| compound | symmetry | case | theory | remark | result | experimental value |
|---|---|---|---|---|---|---|
| monoclinic ZrO2 | - | - | HSE06@PBE | - | computed band gap 5.57 eV | band gap = 5.5 eV |
| PtSn3P2 | P1, triclinic | - | LAK | - | density of electronic states g(E) within roughly 0.4 eV on either side of the Fermi level 0.093 states/eV per atom | - |
| HfZr2Ti2N5 | R-3m, rhombohedral | (0001) biaxial strain, ε = -0.8% | DFT (LDA) | - | density of electronic states g(E) within roughly 0.2 eV on either side of the Fermi level 0.373 states/eV per atom | - |
| MnCoPtNi | Pmmm | - | PW91 | - | density of states at the Fermi level 0.928 states/eV per atom; ⟨v_F⟩ 2.998 10⁵ m/s; spin polarization around the Fermi energy 39.36 %; largest local spin magnetic moment μ_spin 2.780 μB | - |
| CuZn | P4/mmm, tetragonal | - | SCAN | doubtful: it includes the strain energy of another functional's geometry | heat of formation -0.10 eV per atom | CuZn (Pm-3m): formation enthalpy = -23.9 kJ/mol, or -0.124 eV/atom |
| NaLaTi2O6 | P4/mmm, tetragonal | +3.38% shear, axes [110] and [001] | DFT-PBEsol | doubtful | harmonic mean of the directional hole effective masses 1.211 m₀ | - |
| Li4GeO4 | P-1, triclinic | (001) biaxial strain, ε = -2% | rigid-ion Morse (force field) | - | strain energy per atom 3.216 meV/atom; average in-plane stress (σ_xx + σ_yy)/2 (tensile > 0) -2.477 GPa | - |
| Cd4SSeTe2 | Pm | -3% biaxial strain in the (001) plane | Stillinger-Weber (force field) | without LO-TO splitting | ω_max(Γ) 346 1/cm | - |
| V2O2Te | I41md | at 5 GPa | DFT-PBEsol | - | average volume per atom 13.5 Å³/atom | - |
| CaMgCd2Cl8 | P2/m | +1.12% shear strain between [010] and [100] | PBEsol+D3(BJ) | - | effective mass of electrons 0.45 m₀ | - |
| Sc3In2N5 | I4/mmm, tetragonal | - | DFT (LDA) | doubtful: the gap is so narrow that the bands may be inverted | effective mass of electrons 0.25 m₀ | - |
| Ga3AlO6 | Cm, monoclinic | -1.5% (010) biaxial strain, out-of-plane dimension fixed | DFT-PBEsol | - | average nearest-neighbor distance ⟨d_NN⟩ 1.840 angstrom; shortest O–X distance (X in the first shell) 1.815 angstrom; maximum first-shell O–neighbour separation r_max 2.050 angstrom | - |